DFT results

We ran DFT-PBEsol on BaCdAu2As2 [P-3m1] and found that its mean density of states in a window of roughly ±0.2 eV centred on EF is 0.301 states/eV per atom.
When BaTa3O8 [C2/m] is calculated with DFT-HSE06, the computed Eg is 0.0 eV.
When CsCdInP2 [C2/m] is calculated with DFT-HSE06, the computed Eg is 1.2 eV.
We ran DFT-PBEsol on Ca2GaNbO6 [I4/m] and found that its low-frequency dielectric constant is 42.
As measured, ZrGeO4 (I41/a) has a volume of 10.41 Å³/atom (diffraction). When ZrGeO4 [I41/amd] is calculated with PBEsol+U, the average volume per atom is 12 Å3/atom.
We ran r²SCAN+rVV10 on SiSb4Te7 [P-3m1] (+2.4% biaxial strain in the (0001) plane) and found that its ε⊥ (normal to the (0001) plane) is -2.642 %.
We ran AM05 on Zr2PtNi3Si4 [P-4m2] and found that its E_f is -0.9 eV atom⁻¹.
We ran PBEsol+DMFT on CuAsN2 [P1] and found that its maximum dynamically screened moment of a d shell in the paramagnetic state is 0.028 μB, its largest instantaneous d-electron local moment is 0.437 μB and its QP mass enhancement is 1.006.